Calculated properties

We ran PBEsol+U on CrO4Ta [Cmmm] (-1% biaxial strain in the (001) plane) and found that its largest spin moment on one atom is 2.706 μB.

When O6Sc2TiY [R32] (at 5 GPa) is calculated with mBJ, the largest spin moment on one atom is 0.871 μB.

When triclinic CuO4W is calculated with r2SCAN, the largest spin moment on one atom is 0.685 μB. As measured, it has an ordered moment of 0.67 μB (for Cu).

We ran PBE+U on Au2MnO3 [Pmmn] and found that its largest spin moment on one atom is 4.620 μB.

When AlBi2FeO6 [R3] is calculated with PBEsol, the largest spin moment on one atom is 3.882 μB.

When Hf2O8VZr [Pmm2] is calculated with PBE, the largest spin moment on one atom is 1.061 μB.

When Li5NiO8Si2 [C2] is calculated with r2SCAN, the largest spin moment on one atom is 1.960 μB.

When CNiO3 [R-3c] is calculated with r2SCAN, the largest spin moment on one atom is 1.681 μB. When it is measured, the ordered moment is 1.9 μB (for Ni, at 4.5 K, by neutron diffraction, on a powder).

When GeLi2O4V [Pmn2_1] is calculated with r2SCAN, the largest spin moment on one atom is 2.630 μB.

When CaCo4Ga8 [I4/mmm] is calculated with PBE, the largest spin moment on one atom is 0.000 μB.

We ran PBE+U on CaCo2O6Sr3 [Cm] and found that its largest spin moment on one atom is 2.560 μB.

We ran PBE+U on Co2F3O9V4 [C2] and found that its largest spin moment on one atom is 2.680 μB.

When MnNi5O8 [F-43m] is calculated with r2SCAN, the largest spin moment on one atom is 3.570 μB.

We ran LDA on an atomically thin sheet of AgCrP2Se6 (+3.6% uniaxial strain in its plane, at right angles to a shortest lattice vector) and found that its largest spin moment on one atom is 3.194 μB.

We ran r2SCAN on CoLi6Mn2O6 [C2/c] and found that its largest spin moment on one atom is 4.330 μB.

We ran revPBE on MnSe2Zn [P3m1] and found that its largest spin moment on one atom is 4.209 μB.

We ran PBE+U on NaMnZrF7 [Cmcm] and found that its largest spin moment on one atom is 4.690 μB.

When CrF12IrK6 [R-3m] (at 8 GPa) is calculated with PBE, the largest spin moment on one atom is 2.784 μB.

We ran PBE+U on Sr2FeBiO6 [I4/mmm] and found that its largest spin moment on one atom is 4.210 μB.

When Nb3W3Co6Cu [Cm] is calculated with AM05 (remark: doubtful: the run may have ended in a false, metastable or unconverged electronic or spin state), the largest spin moment on one atom is 0.010 μB.

When Ag3Li4O6V [R3] is calculated with PBE+U, the largest spin moment on one atom is 0.000 μB.

When LiMnO2 [Fddd] is calculated with RPBE, the largest spin moment on one atom is 3.388 μB. Experiment gives LiMnO2 (Pmmn) an ordered moment of 3.69 μB (for Mn, at 11 K, by neutron diffraction, on a powder).

We ran SCAN on Y2Mn2O7 [Fd-3m] (+0.75% biaxial strain in the (001) plane) and found that its largest spin moment on one atom is 2.797 μB.

When CeLaSb2Te2 [P4mm] (-1.5% uniaxial strain along [100]) is calculated with PBEsol, the largest spin moment on one atom is 0.579 μB, the energy relative to the unstrained cell is 1.578 meV/atom and the uniaxial stress, positive in tension is -1.139 GPa.